First-principles data

With PW91, we obtain for BeTe (No. 216) a mean electronic dielectric constant ε_∞ of 7.447, an orientationally averaged refractive index in the long-wavelength limit of 2.729 and a double refraction (n_e − n_o) of 0.000. Experimentally, it has an electronic permittivity of 6.9 and a refractive index of 2.65 (at 589 nm).

With PBE, we obtain for BiLiS2 (No. 166) a mean electronic dielectric constant ε_∞ of 9.576 and an orientationally averaged refractive index in the long-wavelength limit of 3.095.

Calculations on ZnGeO2 (Pm) with PBEsol yield a mean electronic dielectric constant ε_∞ of 5.175 and an orientationally averaged refractive index in the long-wavelength limit of 2.275.

With PBE, we obtain for MgO4SiZn (No. 74) a mean electronic dielectric constant ε_∞ of 3.512 and an orientationally averaged refractive index in the long-wavelength limit of 1.874.

Calculations on CsKPdF6 (F-43m) with LDA yield a mean electronic dielectric constant ε_∞ of 2.361, an orientationally averaged refractive index in the long-wavelength limit of 1.536 and a double refraction (n_e − n_o) of 0.000.

Calculations on vacancy-ordered double perovskite Cs2TeCl6 (Fm-3m) with PBE yield a mean electronic dielectric constant ε_∞ of 3.037.

Calculations on MgGeTiSnO6 (R3) with PBE (remark: doubtful) yield a mean electronic dielectric constant ε_∞ of 5.582 and an orientationally averaged refractive index in the long-wavelength limit of 2.362.

Calculations on ordered Na0.5Li0.5Ta0.5Nb0.5O3 (No. 146) with PBEsol yield a mean electronic dielectric constant ε_∞ of 4.118, an orientationally averaged refractive index in the long-wavelength limit of 2.029 and a double refraction (n_e − n_o) of -0.390.

With PBE, we obtain for GeSnSi2O8 (Immm) a mean electronic dielectric constant ε_∞ of 4.063 and an orientationally averaged refractive index in the long-wavelength limit of 2.016.

With PBE, we obtain for ClHSr (No. 129) a mean electronic dielectric constant ε_∞ of 3.515, an orientationally averaged refractive index in the long-wavelength limit of 1.875 and a double refraction (n_e − n_o) of -0.005.

Calculations on ordered BaZr0.5Ti0.5O3 (No. 225) with PBEsol yield a mean electronic dielectric constant ε_∞ of 5.700.

With PBEsol, we obtain for CaZn2P2 (C2/m) (remark: doubtful) a mean electronic dielectric constant ε_∞ of 11.35 and an orientationally averaged refractive index in the long-wavelength limit of 3.368.

Calculations on GeO6Ti2 (No. 5) with PBEsol yield a mean electronic dielectric constant ε_∞ of 3.429 and an orientationally averaged refractive index in the long-wavelength limit of 1.852.

With PBEsol, we obtain for Cd2HgZnS4 (Amm2) (remark: doubtful) a mean electronic dielectric constant ε_∞ of 7.864 and an orientationally averaged refractive index in the long-wavelength limit of 2.804.

With PBEsol, we obtain for ordered LiBr0.75Cl0.25 (No. 221) a mean electronic dielectric constant ε_∞ of 3.441, an orientationally averaged refractive index in the long-wavelength limit of 1.855 and a double refraction (n_e − n_o) of 0.000.

Calculations on cubic O3SrTi (No. 221) with PBE yield a mean electronic dielectric constant ε_∞ of 6.336, an orientationally averaged refractive index in the long-wavelength limit of 2.517 and a double refraction (n_e − n_o) of 0.000. As measured, it has an electronic permittivity of 5.1 (cubic perovskite, single crystal, ellipsometry) and a refractive index of 2.49 (average index). As measured, O3SrTi (phase not stated) has a size of the birefringence of 0.0024 (single crystal, fully 18O-substituted, approximate low-temperature maximum, under 1.40 kV/cm along [110], rotating analyzer).

With PBE, we obtain for O4TaY (No. 12) a mean electronic dielectric constant ε_∞ of 4.037 and an orientationally averaged refractive index in the long-wavelength limit of 2.009.

Calculations on trigonal F6GeK2 with PBEsol yield a mean electronic dielectric constant ε_∞ of 2.103, an orientationally averaged refractive index in the long-wavelength limit of 1.450 and a double refraction (n_e − n_o) of -0.014. Measurements on F6GeK2 (P-3m1) find a refractive index of 1.381 (at 589 nm, least principal value).

With PBE+D3(BJ), we obtain for BiSbO2Br2 (Imma) a mean electronic dielectric constant ε_∞ of 6.951 and an orientationally averaged refractive index in the long-wavelength limit of 2.636.

Calculations on C3Si2Sn (No. 36) with PBEsol yield a mean electronic dielectric constant ε_∞ of 8.238.

With RPBE, we obtain for SnSiO4 (P2) a mean electronic dielectric constant ε_∞ of 2.975.

Calculations on Br8CdLi6 (No. 225) with PBEsol yield a mean electronic dielectric constant ε_∞ of 3.728.

With r2SCAN, we obtain for chalcopyrite As2MgSi a mean electronic dielectric constant ε_∞ of 8.692 and an orientationally averaged refractive index in the long-wavelength limit of 2.948.

Calculations on Cl2MgNa4Te2 (No. 139) with PBE yield a mean electronic dielectric constant ε_∞ of 4.596.

Calculations on Al3GaN6Sc2 (No. 12) with PBE yield a mean electronic dielectric constant ε_∞ of 7.573.

With PBE, we obtain for N2SiZn (No. 160) (remark: doubtful) a mean electronic dielectric constant ε_∞ of 6.301.

Calculations on GeN4Si2 (No. 122) with PBE yield a mean electronic dielectric constant ε_∞ of 5.049, an orientationally averaged refractive index in the long-wavelength limit of 2.247 and a double refraction (n_e − n_o) of 0.001.

Calculations on Ca4OPSb (No. 107) with PBEsol (remark: doubtful) yield a mean electronic dielectric constant ε_∞ of 8.901.

Calculations on zinc-blende SeZn with PBEsol (remark: doubtful) yield a mean electronic dielectric constant ε_∞ of 7.459 and an orientationally averaged refractive index in the long-wavelength limit of 2.731. Experiment gives it an electronic permittivity of 5.7 and a refractive index of 2.41 (at 10600 nm).

Calculations on ZnGeHfSnO6 (R3) with PBEsol yield a mean electronic dielectric constant ε_∞ of 5.604 and an orientationally averaged refractive index in the long-wavelength limit of 2.367.

With PBEsol, we obtain for AlAsIn2P2 (No. 156) (remark: doubtful) a mean electronic dielectric constant ε_∞ of 11.35 and an orientationally averaged refractive index in the long-wavelength limit of 3.368.

With PBE, we obtain for tetragonal O2Zr a mean electronic dielectric constant ε_∞ of 5.486, an orientationally averaged refractive index in the long-wavelength limit of 2.342 and a double refraction (n_e − n_o) of -0.158. In the lab, O2Zr (P42/nmc) shows an electronic permittivity of 4.9 (tetragonal, orientation average). In the lab, O2Zr (phase not stated) shows a size of the birefringence of 0.07. In the lab, O2Zr (tetragonal, P42/nmc) shows a refractive index of 2.05 (film, visible region, approximate).